(221) beta-Mn-type Mo3Al2C surface | DFT-LDA | surface energy 2.53 J/m2
NaSbI4 [P2/c] | r2SCAN+rVV10 | formation energy -0.73 eV/atom
BaPdP2O7 [P-1] | r2SCAN meta-GGA | net magnetic moment 0.00 μB/atom
MgHg2ZnTe4 [I-4] | r2SCAN+rVV10 | formation energy -0.46 eV/atom
indium disilicate [C2/m] | r2SCAN+rVV10 | net magnetic moment 0.00 μB/atom
LaMgNi2Ge2 [P-3m1] | r2SCAN meta-GGA | bulk modulus 102 GPa
U2C2Se [P-3m1] | r2SCAN+rVV10 | formation energy -0.64 eV/atom
Mg2HgCdSe4 [I-4] | r2SCAN+rVV10 | formation energy -0.96 eV/atom
LaPt5 [P6/mmm], (10-11) surface | r2SCAN meta-GGA | surface energy 1.81 J/m2
Sm2O2Te [I4/mmm] | HSE06+D3 (remark: 4f levels left out) | calculated band gap 2.15 eV
ordered CdTe0.25Se0.75 [Pmm2], point defect Na_Cd | the study of a defect (r2SCAN+rVV10, against HSE06's band edges, with one trapped carrier's self-interaction removed) | defect's formation energy in mid-gap, under the growth that favours it 0.82 eV
Na2Au4Zn3 [Cmcm], (001) surface | r2SCAN meta-GGA (remark: on (001), next to Au) | barrier to splitting gaseous H2 in r2SCAN 0.49 eV | transition-state energy for splitting H2 in r2SCAN 0.49 eV | energy of H2's fragments side by side in r2SCAN -0.06 eV
Ba2CeMnO5 [Cmc2_1] | r2SCAN+U | largest atomic moment 3.96 μB | magnetisation 0.00 T | lead of parallel spins over the best other order -27 meV per magnetic atom
Ti2Si2O7 [C2/m] | r2SCAN+rVV10 | volume 11.0 Å³/atom
PbSnTe2 [P4/mmm], point defect O_i | the study of a defect (r2SCAN+rVV10, against HSE06's band edges) | defect's formation energy in mid-gap, under the growth that favours it 0.59 eV | interstitial's formation energy in mid-gap, from its element -2.09 eV
yttrium orthoaluminate [Pnma] | r2SCAN+rVV10 | volume 10.1 Å³/atom; vs observed: YAlO3 (P63/mmc): volume = 12.34 Å³/atom (diffraction)
LiRuGe4 [I4/mcm], point defect V_Ru^×, Ru-rich | r2SCAN meta-GGA | formation energy 3.13 eV
high-temperature clinoenstatite (magnesium metasilicate) [C2/c], (110) surface plane | HSE06, as a correction to r2SCAN | electron affinity by HSE06 2.16 eV | ionisation energy by HSE06 at the most stable face 8.74 eV
VSn2 [Fddd] | GGA-PBEsol | volume 19.6 Å³/atom; vs observed: volume = 20.24 Å³/atom (diffraction)
Zn3Ta2O8 [C2/c] | G0W0 with spin-orbit coupling | calculated band gap 5.79 eV; vs observed: band gap = 4.5 eV (powder, UV-Vis diffuse reflectance)
GaSn6Te8 [R-3] | r2SCAN+rVV10 | density 6.04 g/cm³ | energy above competing phases 130 meV/atom | cohesive energy 3.09 eV/atom | states at Fermi level 0.48 per eV per atom
MgIr2Si [P4/mmm], point defect V_Mg^×, Mg-rich | r2SCAN meta-GGA | formation energy 2.52 eV
TlI-type tin(II) sulfide, point defect Cu_i | a hydrogen-like model (on r2SCAN+rVV10's band mass) (remark: a hydrogen-like estimate) | defect's donor level, below the conduction-band bottom 0.00 eV | defect's deepest level, from the nearer band edge 0.00 eV
Sr4Nb5O15 [C2/m] | r2SCAN meta-GGA | shear modulus 103 GPa | Young's modulus 262 GPa